Benchmark for ScP (Fm-3m)

### Formation energy
| source | value | notes |
|---|---|---|
| measured | -343 kJ/mol, or -1.78 eV/atom | formation enthalpy, 298 K, Knudsen effusion at 1767-2209 K |
| a learned potential, on a structure that the potential relaxed and DFT didn't, by a learned potential, on a structure that it relaxed and DFT didn't | -1.635 eV/atom | calculated |

### Volume
| source | value | notes |
|---|---|---|
| measured | 18.74 Å³/atom | diffraction |
| a learned potential, on a structure that the potential relaxed and DFT didn't, by a learned potential, on a structure that it relaxed and DFT didn't | 18.51 Å³/atom | calculated |